{"compound": "TiCu2SeTe2", "space_group": "Cmc2_1, no. 36", "system": "-0.5% uniaxial strain along [010]", "method": "HSE06 hybrid DFT", "calculated Eg [eV]": 0.00}
{"compound": "6H-SiC", "system": "+2.25% shear strain between [1-100] and [11-20]", "method": "HSE06 hybrid DFT", "calculated Eg [eV]": 2.74, "experiment": "unstrained SiC (6H, P63mc): band gap = 3.0 eV (300 K)"}
{"compound": "MoZrPdSe6", "space_group": "P3m1, no. 156", "method": "DFT-LDA", "calculated Eg [eV]": 0.00}
{"compound": "RhKSe2", "space_group": "R-3m, no. 166", "method": "r2SCAN meta-GGA", "calculated Eg [eV]": 1.03}
{"compound": "Nb4MoSi3C8", "space_group": "P3m1", "system": "-0.8% biaxial strain in the (0001) plane", "method": "HSE06 hybrid DFT", "calculated Eg [eV]": 0.00}
{"compound": "C2H8ClN5O", "space_group": "P-1, no. 2", "system": "-4.5% uniaxial strain along [001], other dimensions held", "method": "HSE06+D3(BJ)", "calculated Eg [eV]": 5.84}
{"compound": "MgSnSe2", "space_group": "Pmc2_1, no. 26", "system": "on the lattice of PbMgSe2", "method": "GLLB-SC", "calculated Eg [eV]": 2.66}
{"compound": "FeIr2Zn", "space_group": "P4/mmm", "method": "MVS", "calculated Eg [eV]": 0.00}
{"compound": "Sn2Cu2Rb3Cs", "space_group": "Pm, no. 6", "method": "HSE03", "calculated Eg [eV]": 0.00}
{"compound": "V2ZrTe4", "space_group": "C2/m, no. 12", "method": "HSE06 hybrid DFT", "calculated Eg [eV]": 0.00}
{"compound": "CuFeC5N6O", "space_group": "I4mm, no. 107", "system": "-0.8% biaxial strain in the (110) plane", "method": "HSE06 hybrid DFT", "calculated Eg [eV]": 3.92}
{"compound": "Ag2ZnSiS4", "space_group": "I-4", "system": "-3% biaxial strain in the (001) plane", "method": "HSE06 hybrid DFT", "calculated Eg [eV]": 2.88, "experiment": "unstrained Ag2ZnSiS4 (Pc): optical gap = 3.28 eV (at an unstated temperature, by diffuse reflectance spectroscopy)"}